Crystal  Symmetry  Case  Functional  Volume per atom [Å³/atom]  experiment
tetragonal PbCl<sub>4</sub> (lead chloride)  I-42m  external pressure of 3 GPa  PET-OMat-S+D3(BJ) (machine-learned potential)  25.8  PbCl4 (C2/c) at ambient pressure: volume 30.40 Å³/atom (150 K, diffraction)
tetragonal Ba<sub>2</sub>Ag<sub>2</sub>SeTeF<sub>2</sub>  P4mm  (100) biaxial strain, ε = -1.5%  DFT (r2SCAN)  23.3  -
rhombohedral Ba-Pd-Al-Ga compound BaPdAlGa  R3m  -  DFT (r2SCAN)  25.4  -
monoclinic Y-Zr-Zn compound Y<sub>2</sub>ZrZn<sub>3</sub>  C2/m  -  DFT-PBEsol  20.3  -